First-principles data

| Formula | Space group | Case | Method | Remark | Calculated E_g (direct) [eV] | observed |
|---|---|---|---|---|---|---|
| Pb2MnO4 | P-42_1c, no. 114 | - | revPBE+D3 | - | 1.46 | - |
| delta-Er2S3 | P21/m | - | vdW-DF-cx | 4f levels left out | 1.32 | band gap 2.58 eV (monoclinic, single crystal) |
| hausmannite (Mn3O4) | - | r2SCAN+U relaxed structure | G₀W₀@HSE06 | - | 3.39 | - |
| Hg3AsS4Cl | P63mc | - | vdW-DF3-opt2 | - | 1.69 | - |
| olivine-type BeAl2O4 | - | - | vdW-DF3-opt2 | - | 6.34 | band gap 9.0 eV (approximate value) |
| TlInP2Se6 | P-1, no. 2 | - | HSE06 | it relaxed far from the starting structure | 2.53 | - |
| P-phase NaNbO3 | Pbcm | - | HSE06 | - | 3.90 | smallest direct gap 4.45 eV (295 K, spectroscopic ellipsometry) |
| spinel ZnCo2O4 | - | r2SCAN+U relaxed structure | LC-ωPBE | - | 9.35 | ZnCo2O4 (Fd-3m): band gap 1.3 eV (film, x-ray photoemission and absorption with optical spectroscopy) |
| NaCl-type SnTe | - | at the r2SCAN geometry | DD-r2SCANH | - | 0.18 | band gap 0.3 eV (NaCl type) |
| OsSb2 | Pnnm, no. 58 | at the r2SCAN geometry | HSE06 | - | 1.44 | - |
| SrHI3O9 | P2_1/c, no. 14 | - | HSE06+D3 | - | 4.68 | - |
| wurtz-stannite Cu2ZnSiS4 | - | at the r2SCAN geometry | HLE17 | - | 2.07 | smallest direct gap 3.48 eV (wurtz-stannite, single crystal, E parallel to c, extrapolated to 0 K, piezoreflectance) |
| CuFeSe2 | P-42m, no. 111 | - | MS2 | - | 0.79 | - |
| BiO(IO3) | Pca2_1, no. 29 | structure from r2SCAN with the rVV10 vdW correction | G₀W₀@r2SCAN, plus r2SCAN's shift by spin-orbit coupling | - | 3.88 | - |
| wolframite-type MgWO4 | P2/c | - | r2SCANh | - | 4.77 | band gap 4.06 eV (wolframite, direct, optical absorption) |
| geikielite (MgTiO3) | - | - | r²SCAN | - | 4.06 | band gap 3.7 eV (geikielite) |
| Zn2MoO4(TeO3) | P21 | on the r2SCAN structure | HSE06 with spin-orbit coupling | - | 4.79 | - |
| Ba3NiTa2O9 | P-3m1, no. 164 | - | PBE0 | - | 5.91 | - |
| orthorhombic LiInS2 | - | at the r2SCAN geometry | CAM-B3LYP | - | 6.01 | band gap 3.56 eV (298 K) |
| orthorhombic CuGeO3 | - | - | r2SCAN0 | - | 5.33 | CuGeO3 (dehydrated dioptase type, R-3): band gap 3.47 eV (powder, 300 K, UV-VIS reflectance) |
| zircon-type ZrSiO4 | - | at the r2SCAN geometry | DD-r2SCANH with spin-orbit coupling | - | 8.00 | - |
| SbSeI | Pnma, no. 62 | structure from r2SCAN with the rVV10 vdW correction | G₀W₀@r2SCAN | - | 2.24 | - |
| SnP2S6 | R3 | - | PBE+D3 | - | 1.35 | - |
| Gd(NO3)(OH)2 | P2_1, no. 4 | - | HSE06+D3 | - | 5.74 | - |
| Rb2TeI6 | Fm-3m, no. 225 | structure from r2SCAN with the rVV10 vdW correction | r2SCANh | - | 2.18 | - |
| antifluorite Na2S | Fm-3m, no. 225 | - | r2SCAN+D3 | - | 3.18 | - |
| CsTbCdSe3 | Cmcm | on the r2SCAN+rVV10 structure | B3LYP | 4f levels left out | 3.43 | band gap 2.6 eV (single crystal, (001) face) |
| Mn2O3 | Pbca, no. 61 | - | HSE06 | - | 2.26 | Mn2O3 (ζ, perovskite, P-1): band gap 0.45 eV (direct) |
| Pb2(VO)3(SeO3)5 | Pnma, no. 62 | - | PBE | - | 1.21 | - |
| LaSbS2Br2 | P2_1/c, no. 14 | structure from r2SCAN with the rVV10 vdW correction | LC-ωPBE | - | 7.79 | - |
| half-Heusler HfPdSn | - | - | r2SCAN0 | - | 2.63 | - |
| chernovite (YAsO4) | - | at the r2SCAN geometry | DD-r2SCANH with spin-orbit coupling | - | 7.78 | - |